formula & space group & case & method & remark & result & observed \\
\hline
Cu$_{2}$InGaO$_{4}$ & P$\bar{6}$m2 & 2 + 2 superlattice & RPBE+D3 & - & electron effective mass 0.46 m_e & - \\
EuSrAg2As2 & P-3m1 & - & PET-OMat-S (machine-learned potential) & - & formation energy -0.79 eV/atom & - \\
TaNbCS & Imm2 & - & rVV10 & doubtful: it includes the strain energy of another functional's geometry & formation energy -0.67 eV/atom & - \\
alpha-Ge & - & - & SevenNet-0 (machine-learned potential) & - & volume 23.8 Å³/atom & volume 22.63 Å³/atom (298 K, diffraction) \\
AuPd2 & P-3m1 & - & PBEsol & - & volume 15.4 Å³/atom & - \\
CoCuGaAs & Pmn2$_{1}$ & - & PBEsol & - & density of states within about 0.4 eV of the Fermi level 0.447 states/eV per atom & - \\
Ti$_{2}$Te$_{2}$P & - & two-dimensional (2D) nanosheet & SCAN & - & calculated band gap 0.00 eV & - \\
Al$_{2}$SeS & - & two-dimensional (2D) nanosheet, two layers, parallel, Se over Al & revPBE+D3(BJ) & doubtful & electron affinity 4.03 eV & - \\